First-principles data

crystal, space group, expt., method, result
ScCsS2, P63/mmc, -, r²SCAN+rVV10, mean atomic volume 25.4 Å³ per atom
defect chalcopyrite Al2CdTe4, -, "density 5.1 g/cm³ (defect chalcopyrite, structure assignment uncertain)", HSEsol, theoretical smallest valence-to-conduction band separation at the same k-point 2.54 eV; calculated density 5.05 g/cm³; signed distance to the hull of all other phases (positive above) -24 meV atom⁻¹
potassium ferrite (KFeO2), R-3m, "KFeO2 (Pbca): formation enthalpy -691 kJ/mol (298 K, thermochemical tables)", r²SCAN+U, formation energy -1.67 eV per atom
RhTi2, I4/mmm, -, DFT-r2SCAN, mean atomic volume 15.2 Å³ per atom
VTiB4, Immm, -, DFT-r2SCAN, rigidity modulus 262.9 GPa; Young modulus 599 GPa
Li2SiP2, I-42d, -, DFT-HSE06, formation energy -0.59 eV per atom
Zn3MoN4, Pmn21, -, DFT-HSE06, theoretical smallest valence-to-conduction band separation at the same k-point 3.56 eV
nitrosyl iodide (NOI), Pnma, -, HSE06+D3, theoretical smallest valence-to-conduction band separation at the same k-point 2.13 eV; calculated density 3.28 g/cm³; signed distance to the hull of all other phases (positive above) 378 meV atom⁻¹
ordered K0.5Na1.5O, I-42d, -, DFT-HSE06, net spin moment 0.00 μB/atom
lithium metaborate (LiBO2), P41212, -, G0W0 from r²SCAN, "theoretical E_g,dir − E_g (G0W0, no excitonic effects) 0.18 eV"
CuPt-ordered GaAs0.5P0.5, -, -, r²SCAN+rVV10, calculated density 4.79 g/cm³; signed distance to the hull of all other phases (positive above) 10 meV atom⁻¹; cohesive energy per atom 3.64 eV per atom
Nb2CuNaS4, P-6m2, -, DFT-r2SCAN, mean atomic volume 17.2 Å³ per atom